Computed values

Be4 F6 O1 (Pmn2₁) / r2SCAN+rVV10 / density ρ: 2.54 g/cm^3 / cohesive energy: 5.54 eV per atom
Na1 Nb1 S2 (P6₃/mmc) / HSEsol / V/N: 17.3 Å3/atom [observed: volume 17.81 Å³/atom (diffraction)]
Co8 Fe4 Y1 (I4/mmm) / r2SCAN meta-GGA / maximum local moment m_max: 2.93 μ_B / magnetization: 1.77 T / unsigned degree of spin polarisation at EF: 68 % / energy of the lowest non-ferromagnetic order relative to the ferromagnetic state: 199.4 meV per magnetic atom
BaSrMn3As4 (Amm2) / r2SCAN meta-GGA / V/N: 23.6 Å3/atom
As1 Na1 Zn1 (P4/nmm) / HSE06 hybrid DFT / net magnetic moment μ: 0.00 Bohr magnetons per atom
K2CrO3 (Cmc21) / r2SCAN meta-GGA / V/N: 18.1 Å3/atom
NiBe (Pm-3m) / r2SCAN meta-GGA / ΔHf: -0.46 eV per atom
Bi2Ge3Te6 (R-3m), compare: mixture / DFT (PBE) / equilibrium volume V0 (GGA-PBE): 31.56 Å3/atom / ΔEf (PBE): -0.145 eV per atom [observed: formation enthalpy -266.9 kJ/mol (powder, 298 K, EMF of concentration cells); Bi2Ge3Te6 (R3m): volume 28.37 Å³/atom (diffraction)]
Br4 Cr1 Tl2 (Cmce), transition: Curie / r2SCAN+U fit to orders, mean field / Curie temperature TC in the mean-field approximation (energy-mapping method): 438 K
Mn3 Os1 Th2 (P6₃/mmc) / r2SCAN meta-GGA / maximum local moment m_max: 3.59 μ_B / magnetization: 0.00 T / unsigned degree of spin polarisation at EF: 0.0 % / energy of the lowest non-ferromagnetic order relative to the ferromagnetic state: -106.7 meV per magnetic atom
KLu(CO3)2 (C2/c) / PBE0 / calculated minimum vertical gap between the valence and conduction bands: 7.19 eV / density ρ: 4.33 g/cm^3 / formation energy ΔEcp relative to the most competing phases: -47 meV atom⁻¹
Mn2 Na1 Sb1 Te1 (I4₁md) / HSE06 hybrid DFT / maximum local moment m_max: 4.42 μ_B / magnetization: 0.00 T / energy of the lowest non-ferromagnetic order relative to the ferromagnetic state: -239 meV per magnetic atom
Br1 Cl2 I1 (P1̄) / r2SCAN+D4 / ΔHf: -0.16 eV per atom
Ba2 Ga1 Te5 Y1 (Cmc2₁) / r2SCAN+rVV10 / calculated band gap: 0.70 eV [observed: band gap 1.08 eV (powder, diffuse reflectance)]
SrCuBSe3 (Cmcm) / HSE06 hybrid DFT / calculated minimum vertical gap between the valence and conduction bands: 2.63 eV / density ρ: 4.26 g/cm^3
As1 Fe1 Zn1 (P4/nmm) / r2SCAN meta-GGA / V/N: 15.1 Å3/atom
Ag2 B4 O7 (P6̄) / r2SCAN+rVV10 / net magnetic moment μ: 0.00 Bohr magnetons per atom
half-Heusler TmNiBi / r2SCAN meta-GGA / density ρ: 11.22 g/cm^3 / formation energy ΔEcp relative to the most competing phases: -65 meV atom⁻¹
Cs1 Cu1 Se1 (R3̄c) / r2SCAN+rVV10 / net magnetic moment μ: 0.00 Bohr magnetons per atom
Al1 Zr2 (I4/mcm) / r2SCAN meta-GGA / ΔHf: -0.36 eV per atom
As1 Ba2 Na1 Te1 (P4/nmm) / r2SCAN+rVV10 / V/N: 37.2 Å3/atom
Al1 Ru1 Ti2 (Fm3̄m) / DFT (PBEsol) / V/N: 14.9 Å3/atom
potassium tetrafluoroargentate (KAgF₄) (I4/mcm) / r2SCAN meta-GGA / ΔE for F₂ release: 2.67 eV per molecule / first-step weight loss due to F₂ release: 8.5 %
Ca6PtI10 (P-1) / r2SCAN+rVV10 / V/N: 38.2 Å3/atom